Crystal; Symmetry; Theory; Result; measured
ThPtSi; No. 109; r²SCAN; "mean Bader effective charge QB of Th 1.94 e; mean Bader effective charge QB of Pt -1.91 e; mean Bader effective charge QB of Si -0.03 e"; -
Ca2LaNbO6; No. 146; r²SCAN with spin–orbit coupling; "spin splitting of the valence band 55 meV; CB spin splitting 39 meV"; -
Ta2Ga; No. 140; r²SCAN; average interband contribution to Im(ε) in the 800–2500 nm range 25; -
HfPt2Zn3; P6/mmm; r²SCAN; heat of formation -0.65 eV per atom; -
YRhZnSi2; No. 119; r²SCAN; "reflectance (λ = 450 nm) 43 %; reflectance (λ = 550 nm) 48 %; reflectance (λ = 633 nm) 47 %; reflectance (λ = 650 nm) 46 %"; -
thiospinel copper cobalt sulfide; -; r²SCAN; volume per atom 15.0 Å³/atom; volume 15.14 Å³/atom (diffraction)
Mg3HfPt4; No. 51; r²SCAN; "lightness (L*) 82; a* 0.00; CIELAB b* 4; CIELAB chroma C* 4"; -
BaMnSn2F8; P-1; r²SCAN+U+rVV10; "hole DOS effective mass 13 mₑ; effective density of states for holes at T = 300 K 1.1e+21 cm⁻³; E(VB) − E(VB−1) in the spin channel of the valence-band maximum 0.18 eV"; -
V2O3(OH)3; No. 2; r²SCAN+U; "hole DOS effective mass 8.6 mₑ; effective density of states for holes at T = 300 K 6.3e+20 cm⁻³; E(VB) − E(VB−1) in the spin channel of the valence-band maximum 0.03 eV; E_VBM − E_VBM(opposite spin) 0.07 eV"; -
KSr2NpBr8; No. 10; r²SCAN+rVV10; net magnetization 0.10 T; -
WPt5; No. 189; r²SCAN; "reflectance (λ = 450 nm) 61 %; reflectance (λ = 550 nm) 63 %; reflectance (λ = 633 nm) 62 %; reflectance (λ = 650 nm) 62 %"; -
Sm3NiGaS7; No. 173; r²SCAN; E(VB) − E(VB−1) in the spin channel of the valence-band maximum 0.00 eV; -
NaFeP2O8; No. 2; HSE06; calculated direct band gap 3.99 eV; -
TiV2Al2; P4/mbm; r²SCAN; ρ × λ (worst axis) 44.2 ×10⁻¹⁶ Ω m²; -
Y2Au4Zn3In; No. 115; r²SCAN; "orbital-resolved DOS at EF for Y 4d (eV⁻¹ per Y atom) 1.00; orbital-resolved DOS at EF for Au 5d (eV⁻¹ per Au atom) 0.084; orbital-resolved DOS at EF for Zn 3d (eV⁻¹ per Zn atom) 0.010; orbital-resolved DOS at EF for In 5s (eV⁻¹ per In atom) 0.057; orbital-resolved DOS at EF for In 5p (eV⁻¹ per In atom) 0.73"; -
LaIrPdSn2; P21/m; r²SCAN; total DOS at the Fermi energy calculated with SOC 0.56 per eV per atom; -
BaBi2S4; No. 9; r²SCAN+rVV10; "energy above the ground-state hull 56 meV/atom; energy of cohesion 3.83 eV per atom; density ρ 6.03 g/cm³; E_form (SOC) -0.939 eV per atom"; -
Ce2SI2; No. 166; r²SCAN+rVV10; "Ce–S nearest-neighbor distance 2.87 Å; Ce–I nearest-neighbor distance 3.23 Å"; -
C5H7N3OS; No. 2; r²SCAN+rVV10; "mh* at 9° from [111] 2.8 mₑ; hole band mass in a direction inclined at 7° to [100] 9.3 mₑ; mh* at 7° from [01−1] 22 mₑ"; -
LaIr6Ge6; No. 191; r²SCAN; "lightness (L*) 80; a* -4; CIELAB b* 5; CIELAB chroma C* 7"; -
ordered Cs0.5Rb0.5SeH; No. 6; r²SCAN+rVV10; "electron effective mass along a direction 16° from [10−1] 0.34 mₑ; effective electron mass in the b direction 0.35 mₑ; electron effective mass along a direction 10° from [101] 0.49 mₑ"; -
Nb9Ni4Si; No. 140; r²SCAN; heat of formation -0.27 eV per atom; -
Cs2Ag2HfTe4; No. 21; r²SCAN+rVV10; "hole effective mass along the b axis 0.53 mₑ; hole effective mass along the c axis 1.0 mₑ; hole mass along the a-axis 1.4 mₑ"; -
MgFeSnF6; No. 5; r²SCAN+U; "stiffness matrix element C44 26.4 GPa; stiffness matrix element C55 31.3 GPa; stiffness matrix element C66 24.6 GPa; stiffness matrix element C15 -11.2 GPa; stiffness matrix element C25 6.0 GPa; stiffness matrix element C35 -1.6 GPa"; -
NiPaF6; No. 225; r²SCAN+U shifted to the HSE06 gap; "long-wavelength limit of the optical refractive index n∞ 1.44; high-frequency dielectric constant 2.06; refractive index n (λ = 589 nm) 1.45; V-number 70; direct absorption edge (α = 1 μm⁻¹) 5.94 eV; calculated optical absorption onset relative to Eg 2.65 eV"; -
C19H14FN3O3; No. 2; HSE06; "calculated direct band gap 3.52 eV; calculated fundamental gap including spin–orbit effects 3.49 eV"; -
CuNbO3; No. 62; r²SCAN; volume per atom 11.2 Å³/atom; CuNbO3 (C2/m): volume 13.54 Å³/atom (diffraction)
NaAcF4; No. 123; r²SCAN; "Ac 6d orbital occupancy per atom 0.8; occupied Ac 6d band centre relative to the VBM -1.68 eV; Ac 5f orbital occupancy per atom 0.4; occupied Ac 5f band centre relative to the VBM -1.07 eV; F 2p orbital occupancy per atom 5.6; occupied F 2p band centre relative to the VBM -0.98 eV"; -
Sr3Cu4Si4; Immm; r²SCAN; "mean Bader basin volume V_Bader of Sr 18.3 Å3; mean Bader basin volume V_Bader of Cu 18.0 Å3; mean Bader basin volume V_Bader of Si 23.1 Å3"; -
Be(NO3)2·4H2O; No. 122; HSE06; calculated band-gap energy 5.68 eV; -
ScMgCu4; No. 216; r²SCAN; "Sc 3d orbital occupancy per atom 2.1; Sc 3d-band center vs. EF (occupied states) -2.15 eV; Cu 3d orbital occupancy per atom 9.8; Cu 3d-band center vs. EF (occupied states) -3.25 eV"; -
Cs6SI2Br2; No. 12; r²SCAN+rVV10; "magnitude of the I quadrupole coupling constant 16.7 MHz; highest NQR transition frequency for I 4.52 MHz; Br-site Vzz 0.56 ×10²¹ V/m²; quadrupole asymmetry parameter for bromine 0.18; magnitude of the Br quadrupole coupling constant 4.18 MHz; highest NQR transition frequency for Br 2.10 MHz"; -